compound; symmetry; case; method; remark; result; measured
wurtzite InN; No. 186; +2.4% biaxial strain in the (0001) plane; PET-OMat-S (machine-learned potential); -; V/N 16.6 Å3/atom; unstrained InN (P63mc): volume 15.39 Å³/atom (diffraction)
In2AlP3; No. 156; -; SevenNet-l3i5+D3(BJ) (machine-learned potential); -; K0 63 GPa; -
B4 ZnO; -; -; DFT (PBEsol); doubtful; mean clamped-ion dielectric constant 5.633; electronic permittivity 3.7 (optical frequencies)
Zr2SSe2Te; -; isolated sheet, +2% biaxial strain in its plane; DFT (PBEsol); -; work function Φ 5.13 eV; -